Calculated properties

Crystal	Space group	System	Functional	Remark	Highest-frequency Γ mode without LO–TO splitting [cm-1]	experiment
AlB2P3	No. 156	-	SOGGA	without LO-TO splitting	746	-
intermetallic Cu4Sn	No. 87	-1.6% biaxial strain in the (001) plane	r²SCAN	without LO-TO splitting	207	-
Ba2As (barium arsenide)	No. 139	+3% biaxial strain in the (100) plane	MACE-MPA-0 (machine-learned potential)	without LO-TO splitting	101	-
intermetallic TaNi4Cu	No. 216	-	MACE-MPA-0 (machine-learned potential)	without LO-TO splitting	391	-
Sn6S5Se	No. 164	-	HSE06	without LO-TO splitting	231	-
CuO (copper oxide)	No. 131	+3% biaxial strain in the (100) plane	vdW-DF-cx	without LO-TO splitting	488	unstrained CuO (monoclinic (tenorite), C2/c): highest zone-centre phonon = 625 cm⁻¹ (powder, 300 K, Raman spectroscopy)
intermetallic RuPd3	No. 221	-	GGA-PBEsol	without LO-TO splitting	227	-
Sc4N3 (scandium nitride)	No. 221	-	HSE06	without LO-TO splitting	514	-
BaZrP2O8	No. 164	-	GGA-PBEsol	without LO-TO splitting	1182	-
YFe2Zn	R3m	-	PET-OMat-S (machine-learned potential)	without LO-TO splitting	264	-
LiLa2AuO2Te2	P-4m2	+0.75% biaxial strain in the (001) plane	GGA-PBEsol	without LO-TO splitting	397	-
intermetallic Ir2Cd3	No. 164	-	r²SCAN	without LO-TO splitting	216	-
2H-AuAlO2	No. 194	-	MACE-MPA-0 (machine-learned potential)	without LO-TO splitting	648	-
HgZnCdSe3 (mercury zinc cadmium selenide)	No. 9	-2% uniaxial strain along [010]	PET-OMat-S (machine-learned potential)	without LO-TO splitting	198	-
TiGaB (titanium gallium boride)	No. 187	+1% biaxial strain in the (0001) plane	GGA-PBEsol	without LO-TO splitting	613	-
BaMg2Cu2	I4/mmm	+1.5% uniaxial strain along [001]	r²SCAN	without LO-TO splitting	248	-
rock-salt SrO	-	-	PET-OMAD-S (machine-learned potential)	without LO-TO splitting	196	highest zone-centre phonon = 224 cm⁻¹
KNa2P	Pmmn	+1.5% biaxial strain in the (001) plane, other dimensions held	GGA-PBEsol	without LO-TO splitting	224	-
CoSi2 (cobalt silicide)	No. 140	at 1.5 GPa	PET-OMAD-S (machine-learned potential)	without LO-TO splitting	430	-
intermetallic ScAgCuCd	No. 216	-	HSE06	without LO-TO splitting	212	-
PbZn3SSe3	No. 8	-	GGA-PBEsol	without LO-TO splitting	328	-
intermetallic Ta3W	No. 225	on the lattice of V3W	SOGGA	without LO-TO splitting	267	-
MgY3N (magnesium yttrium nitride)	No. 221	+3% biaxial strain in the (001) plane, other dimensions held	GGA-PBEsol	without LO-TO splitting	341	-
HgGa4Sb4S	No. 160	on the lattice of HgIn4Sb4S	GGA-PBEsol	without LO-TO splitting	276	-